VNi$_2$Si (P2$_1$/m), at 20 GPa by AM05 -> density of states within about 0.2 eV of the Fermi energy 0.647 states/eV per atom
SrYMg$_4$Pt$_2$ (Amm2), +2% uniaxial strain along [100] by MACE-MPA-0 (machine-learned potential) -> volume 23 A^3/atom
CsO$_3$Cl (R3m) by DFT-PBEsol -> ΔH$_f$ -0.9 eV per atom [experiment: formation enthalpy = -411.7 kJ/mol (298.15 K)]
KHgBr3 (Pm-3m) by DFT (r2SCAN) -> volume 34 A^3/atom
TaTiCo2 (Pmmm), Pmmm order by EAM (force field) -> volume 14 A^3/atom
KHg$_4$Bi$_3$ (P4/mmm) by PET-OMat-S (machine-learned potential) -> ΔH$_f$ -0.1 eV per atom
MgIrRuCoC (Pmmm) by hybrid DFT (HSE06) -> calculated energy gap 0.0 eV
Ca$_3$FeNb$_2$O$_9$ (P-3m1), at 12 GPa by DFT (r2SCAN) -> net magnetization 0.3 μ_B/atom
21H-SiC (P3m1) by DFT (r2SCAN) -> volume 10 A^3/atom [experiment: SiC (24-layer polytype, R3m): volume = 10.37 Å³/atom (diffraction)]
ScHfCoZn (P4mm), no spin by DFT-PBEsol -> volume 16 A^3/atom
Lu$_5$Se$_4$S (I4/mmm), -2% biaxial strain in the (001) plane by hybrid DFT (HSE06) -> calculated energy gap 0.0 eV
RbNaZnS$_2$ (C2/c) by mBEEF -> calculated energy gap 3.3 eV
LiGaMn$_2$O$_6$ (R3), no spin by SCAN (remark: doubtful: it includes the strain energy of another functional's geometry) -> energy difference ΔE with respect to the ferromagnetically initialised state 2026 meV per Mn atom
Pd$_3$Ga$_7$ (Im-3m) by PET-OMat-S (machine-learned potential) -> ΔH$_f$ -0.4 eV per atom
LiYO$_2$ (P4/nmm) by DFT (LDA) (remark: doubtful: it includes the strain energy of another functional's geometry) -> ΔH$_f$ -3.2 eV per atom
Sc6Ru4FeCo (P4/mmm), +3% uniaxial strain along [100], other dimensions held by DFT-PBEsol (remark: doubtful) -> strain energy per atom 9.551 meV per atom
Na2InBiI6 (R3), -0.5% biaxial strain in the (0001) plane by hybrid DFT (HSE06) -> strain perpendicular to the (0001) plane 0.526 %
Na$_2$CuSbS$_4$ (I-42m) by DFT (r2SCAN) (remark: doubtful) -> directionally averaged hole effective mass (harmonic mean) 0.968 m_e
SrRh$_2$SiGe (Cm) by hybrid DFT (HSE06) -> ΔH$_f$ -1.0 eV per atom
CaCu4Sb2 (P42/mnm) by DFT (r2SCAN) -> volume 18 A^3/atom
Co$_3$Cu$_3$Al$_2$ (Amm2), -0.75% biaxial strain in the (001) plane by MACE-MPA-0 (machine-learned potential) -> volume 12 A^3/atom
Zr2Mo2CN3 (Imm2) by DFT (r2SCAN) -> calculated energy gap 0.0 eV
GaAl$_2$B$_2$Sb$_5$ (R3m), at 2 GPa by hybrid DFT (HSE06) -> calculated energy gap 0.2 eV
KBiNb$_2$O$_6$ (I-42m) by DFT-PBEsol -> density of states within about 0.2 eV of the Fermi energy 0.330 states/eV per atom
BaCaCu$_8$P$_4$ (C2/m), -0.75% biaxial strain in the (100) plane by hybrid DFT (HSE06) -> density of states within about 0.4 eV of the Fermi energy 0.263 states/eV per atom
Fe$_2$C (I4/mcm) by PBEsol+SOC -> density of states within about 0.2 eV of the Fermi energy 0.897 states/eV per atom, highest spin magnetic moment among all atomic sites 1.690 μB, largest orbital moment magnitude on any atom 0.028 μB
In4NP2As (P-4m2), Pmm2 order with 57% unlike pairs by PET-OMat-S (machine-learned potential) (remark: doubtful: a label or description may not fit the structure that was computed) -> total energy minus that of the Pmm2 configuration in which 29% of pairs are unlike -1.657 meV per atom
SrZrO$_3$ (Pnma) by CAM-B3LYP -> volume 14 A^3/atom [experiment: volume = 13.79 Å³/atom (diffraction)]
orthorhombic BeHgZn₃S₅ (beryllium mercury zinc sulfide) (Imm2) by PET-OMAD-S (machine-learned potential) (remark: without LO-TO splitting) -> highest Γ-point phonon frequency 550 cm-1
In4AsSb3 (I-42m) by PET-OMat-S (machine-learned potential) -> compression modulus 38 GPa
C$_4$H$_{12}$I$_4$N$_2$ (P-1), at 3 GPa by HSE06+D3 -> volume 12 A^3/atom [experiment: C4H12I4N2 (P-1) at ambient pressure: volume = 14.74 Å³/atom (295 K, diffraction)]
TiTa$_2$Mo$_6$ (P-31m) by DFT-PBEsol -> ΔH$_f$ -0.1 eV per atom